Computed values

We ran hybrid DFT (HSE06) on Mg8Ni5PdCu2 intermetallic [P2/m] (remark: doubtful: it includes the strain energy of another functional's geometry) and found that its formation energy is -0.21 eV per atom.
When barium lead calcium telluride (Ba3PbCa4Te8) [I4/mmm] is calculated with WC (remark: doubtful: it includes the strain energy of another functional's geometry), the formation energy is -1.56 eV per atom.
We ran r2SCAN+D3(BJ) on Hf2VS4Se2 [C2/m] and found that its formation energy is -1.47 eV per atom.
We ran DFT (r2SCAN) on Mg3 S4 Se2 Zn3 [Cm] and found that its formation energy is -1.26 eV per atom.
When zirconium vanadium indium carbide (Zr3VIn2C2) [P3m1] is calculated with r2SCAN+D3(BJ)-ATM (remark: doubtful: it includes the strain energy of another functional's geometry), the formation energy is -0.71 eV per atom.
We ran DFT (LDA) on MgPb4S2Se3 [R3m] (remark: doubtful: it includes the strain energy of another functional's geometry) and found that its formation energy is -0.70 eV per atom.
When Co4Ni3Cu3 intermetallic [P3m1] is calculated with hybrid DFT (HSE06) (remark: doubtful: it includes the strain energy of another functional's geometry), the formation energy is 0.04 eV per atom.
We ran DFT-PBEsol on CsLiBr2 [Immm] and found that its formation energy is -1.79 eV per atom.
When InPS3 [Immm] is calculated with SevenNet-l3i5 (machine-learned potential), the formation energy is -0.26 eV per atom.
We ran MACE-MPA-0 (machine-learned potential) on Sr2La4Sn3O2 [I4/mmm] and found that its formation energy is -1.56 eV per atom.
When fluorite-type AuGa2 is calculated with DFT (r2SCAN), the formation energy is -0.23 eV per atom.
When hafnium niobium platinum germanide (HfNbPt2Ge2) [Pmn2_1] is calculated with mBEEF (remark: doubtful: it includes the strain energy of another functional's geometry), the formation energy is -0.84 eV per atom.
We ran DFT (r2SCAN) on vanadium chloride (VCl3) [P-31m] (remark: doubtful: it includes the strain energy of another functional's geometry) and found that its formation energy is -1.63 eV per atom. When VCl3 (R-3) is measured, the formation enthalpy is -580.8 kJ/mol (298 K, standard value quoted from the CRC Handbook).
We ran TM on titanium aluminum nitride (TiAlN2) [R-3m] (remark: doubtful: it includes the strain energy of another functional's geometry) and found that its formation energy is -1.48 eV per atom.
We ran DFT (r2SCAN) on Br4 Cl2 Li1 Na1 Pb2 [P1] and found that its formation energy is -1.51 eV per atom.
We ran PET-OMat-S (machine-learned potential) on hafnium zinc nitride (Hf3Zn3N) [Fd-3m] and found that its formation energy is -0.75 eV per atom.
We ran vdW-DF2 on Ba2 C1 I2 N2 [C2/m] (remark: doubtful: it includes the strain energy of another functional's geometry) and found that its formation energy is -1.53 eV per atom.
We ran N12 on Mg1 Pb5 S2 Se3 Te1 [I4mm] (remark: doubtful: it includes the strain energy of another functional's geometry) and found that its formation energy is -0.46 eV per atom.
We ran rVV10 on a 2D sheet of Bi1 Sb1 Se3 [Pmn2_1] (1 monolayer) and found that its formation energy is -0.17 eV per atom.
We ran hybrid DFT (HSE06) on Y2Ni2Ga intermetallic [Immm] (remark: doubtful: it includes the strain energy of another functional's geometry) and found that its formation energy is -0.60 eV per atom.
When magnesium rhodium germanide (Mg2Rh3Ge2) [R-3m] is calculated with r2SCAN+SOC (remark: doubtful: it includes the strain energy of another functional's geometry), the formation energy is -0.56 eV per atom.
We ran PET-MAD-S 1.6 (machine-learned potential) on Sr4GaBi intermetallic [C2/c] and found that its formation energy is -0.61 eV per atom.
We ran DFT (LDA) on barium gold oxide (Ba5Au2O8) [I4/mmm] (remark: doubtful: it includes the strain energy of another functional's geometry) and found that its formation energy is -2.29 eV per atom.
We ran r2SCAN+rVV10+SOC on Ta3Al intermetallic [Cmcm] (remark: doubtful: it includes the strain energy of another functional's geometry) and found that its formation energy is -0.19 eV per atom. In the lab, Ta3Al (phase not stated) shows a formation enthalpy of -37.2 kJ/mol (298 K, Knudsen effusion mass spectrometry).
When Ni4TeSSe6 [Cm] is calculated with rev-vdW-DF2, the formation energy is -0.31 eV per atom.
When scandium oxide (Sc4O5) [I4/m] is calculated with DFT (LDA) (remark: doubtful: it includes the strain energy of another functional's geometry), the formation energy is -3.76 eV per atom.
We ran rSCAN on Ag2 Al2 S2 Se1 Te1 [P1] (remark: doubtful: it includes the strain energy of another functional's geometry) and found that its formation energy is -0.74 eV per atom.
We ran PET-OMat-S (machine-learned potential) on FeCoPt2 intermetallic [Pmmm] and found that its formation energy is -0.17 eV per atom.
We ran vdW-DF-C09 on ruthenium nickel silicide (RuNiSi) [Pnma] and found that its formation energy is -0.54 eV per atom.
When Br1 Cl1 Fr5 I3 [Cm] is calculated with SOGGA, the formation energy is -1.67 eV per atom.
We ran r2SCAN-L on ScZr4N4 [I4/m] (remark: doubtful: it includes the strain energy of another functional's geometry) and found that its formation energy is -1.73 eV per atom.
When Mg4Ag5Zn [P4/mmm] is calculated with PET-OMat-S (machine-learned potential), the formation energy is -0.21 eV per atom.